DFT results

According to DFT (PBE), Ag (Fm-3m, no. 225) has an elastic constant C33 of 111 GPa, an elastic constant C44 of 41.3 GPa and an elastic constant C66 of 41.3 GPa. In experiments on Ag (Fm-3m), the C44 is 45.4 GPa (fcc, single crystal, 298 K, adiabatic).

According to rVV10, alpha-Sr3(PO4)2 (R-3m, no. 166) has a volume of 13.1 Å³ per atom. As measured, it has a volume of 12.69 Å³/atom (diffraction).

At the r²SCAN+D3 level, fluorite ZrO2 shows a TO phonon at Γ of 251 cm⁻¹. In experiments on it, the zone-centre TO phonon is 354 cm⁻¹ (fluorite).

According to HSE06+D3, CaMgSi (Pnma, no. 62) has a calculated least direct gap of 0.20 eV. Measurements on it find a band gap of 0.26 eV (photoemission).

According to r²SCAN+rVV10, orthorhombic FeSi2 has a volume of 12.2 Å³ per atom. As measured, FeSi2 (Cmce) has a volume of 12.54 Å³/atom (diffraction).

At the B3LYP level, zircon-type NdVO4 (remark: 4f levels left out) shows a calculated least direct gap of 4.81 eV. Experiment gives it an optical gap of 3.72 eV (zircon, single crystal, 298 K, direct, from Urbach-edge fit, optical absorption).

At the r²SCANh level, YCrO4 (I41/amd) shows a calculated band gap of 1.51 eV.

At the MS2 level, Na2ZnSn2S6 (Fdd2) shows a formation energy of -0.77 eV per atom.